When Al2PAs (P3m1) is calculated with PBE0, the computed lowest direct band-gap energy E_dir is 3.395 eV.
We ran DFT-PBEsol on VAlCr2Se6 (R3) (at the lattice parameters of Cr2AlNbSe6) (remark: doubtful) and found that its D(E) averaged from about 0.2 eV below to about 0.2 eV above EF is 0.224 states/eV per atom and its spin polarization near the Fermi level is 73.12 %.
When BiGa (F-43m) (at the lattice parameters of GaSb) is calculated with DFT-PBE, the arithmetic mean of the Voigt and Reuss shear moduli is 22.27 GPa, the Hill Young's modulus EH is 59.31 GPa, the C11 is 77.61 GPa, the C12 is 49.24 GPa, the C44 is 30.14 GPa and the Voigt-Reuss-Hill Poisson ratio ν_VRH is 0.332.
We ran CHGNet 0.3.0 (machine-learned potential) on WGeO4 (Pmn21) (remark: doubtful: it relaxed to a cell whose proportions differ from the given one's by over 8%) and found that its bulk modulus is 154 GPa.
We ran HSEsol on ordered Zr0.5Ti0.5O2 (Pmmn) and found that its computed lowest direct band-gap energy E_dir is 3.720 eV. Experimentally, Zr0.5Ti0.5O2 (alloy, Pbcn) has a band gap of 3.65 eV (diffuse reflectance at room temperature).
When ScGeSbTe4 (Cmme) (+1.6% biaxial strain in the (001) plane) is calculated with DFT (LDA), the atomic volume is 30 Å³/atom.
When WGe2 (I4/mmm) (at 3 GPa) is calculated with DFT-PBE, the D(E) averaged from about 0.2 eV below to about 0.2 eV above EF is 0.302 states/eV per atom and the ⟨vF⟩ is 4.684 10⁵ m/s.
When MoCrN2 (Pnnm) is calculated with DFT (LDA) (remark: doubtful: the cells may differ in a second way, such as a distortion that only some of them made, so their differences needn't come from the stated change), the D(E) averaged from about 0.4 eV below to about 0.4 eV above EF is 0.587 states/eV per atom and the relative energy vs. Cc ordering is 1.467 meV per atom.
We ran PET-OMAD-S (machine-learned potential) on Co2NiSi6 (P-3m1) (-1.5% biaxial strain in the (0001) plane, other dimensions held) and found that its total energy per atom referenced to zero strain is 7.659 meV per atom and its mean biaxial stress (tension positive) is -6.559 GPa.
When ordered Ta0.5Nb0.5MoCo6 (P-6m2) is calculated with PET-OMat-S (machine-learned potential), the atomic volume is 12 Å³/atom.
When a 2D sheet of ordered In0.5Ga0.5Se is calculated with DFT-PBEsol (remark: doubtful), the conduction band minimum below the vacuum level is 4.4 eV.
When Hf2CN (P4/mmm) is calculated with SevenNet-0 (machine-learned potential), the atomic volume is 12 Å³/atom.